DFT results

crystal	symmetry	case	method	volume [Å³ per atom]	measured
MgSr2Zn	Fm-3m, no. 225	-	WC	30.6	-
Nb5Ag	Cmmm, no. 65	ε_[100] = -1.5%, uniaxial	r2SCAN+D3(BJ)	17.4	-
Ti4MoCu3	P4mm	-	PBEsol	14.2	-
Cd2SeTe	P-4m2, no. 115	-	r2SCAN	32.0	-
Zn4Se2STe	Pm	-	rVV10	23.7	-
chalcopyrite AgTlSe2	I-42d	-	HISS	28.8	AgTlSe2 (P-31m): volume 28.01 Å³/atom (diffraction)
Na2AuBi	Cmcm, no. 63	-	PBEsol	26.1	-
InSnO2	R-3m, no. 166	-	r2SCAN	15.8	-
MnCoNiMg	F-43m, no. 216	-	MS-PBEl	12.6	-
tetragonal diiron boride	I4/mcm, no. 140	-	HISS	9.4	volume 9.24 Å³/atom (diffraction)
Ba3Sr	Pm-3m, no. 221	-	LDA	52.7	-
Ti2RuSi2	Immm, no. 71	-	TM	14.5	-
GaSi2Ge	R3m, no. 160	-	PET-OMat-S (machine-learned potential)	18.7	-
Y2S2Te	Immm, no. 71	-	SevenNet-l3i5 (machine-learned potential)	30.7	-
Y6AlGaSe4	C2/m, no. 12	-	r2SCAN	24.9	-
Cs3AgTe	P63/m	-	SevenNet-0 (machine-learned potential)	50.4	-
Ba2PI	R3m, no. 160	-	PET-OMAD-S (machine-learned potential)	39.0	-
Zr3O	P6322, no. 182	-	SevenNet-0 (machine-learned potential)	18.3	Zr3O (R-3c): volume 17.83 Å³/atom (diffraction)
gamma′-gallium selenide	-	-	HSE06+D3(BJ)	23.7	GaSe (P63/mmc): volume 24.24 Å³/atom (diffraction)
LaCuAs	P-6m2, no. 187	-	PBEsol	20.8	-
clinoenstatite-type magnesium metagermanate	-	-	rigid-ion Morse (force field)	11.6	volume 10.88 Å³/atom (293 K, diffraction)
SrNiSeO6	P312	-	PET-MAD-S 1.6 (machine-learned potential)	12.3	-
K2Na2MgZn3P4	Fmm2, no. 42	ε_[100] = +1%, uniaxial	MACE-MPA-0 (machine-learned potential)	22.1	-
Mg2GeO4 (magnesium orthogermanate)	Cmc21, no. 36	-	SCAN+rVV10	9.3	Mg2GeO4 (Fd-3m): volume 10.01 Å³/atom (diffraction)